Computed values

Formula  Space group  Functional  Result  measured
BaSrGdNbO6  P-1  r2SCAN shifted to the HSE06 gap  refractive index for 589 nm light polarised at an angle of 32° to the b-axis 2.08; refractive index at 589 nm at 11° to the c axis 2.08; n (λ = 589 nm, E at 30° to a) 2.10  -
monoclinic VEuBaO4  #5  r2SCAN+U  distance between the nearest vanadium and oxygen atoms 1.88 Å; distance between the nearest europium and oxygen atoms 2.52 Å; distance between the nearest barium and oxygen atoms 2.53 Å  -
tetragonal CuLaOTe  #129  HSE  computed energy band gap 2.21 eV  band gap = 2.29 eV (powder, 293 K, diffuse reflectance)
monoclinic InAu11Ca  #12  r²SCAN  average Bader charge of Ca 1.54 e; average Bader charge of Au -0.22 e; average Bader charge of In 0.92 e  -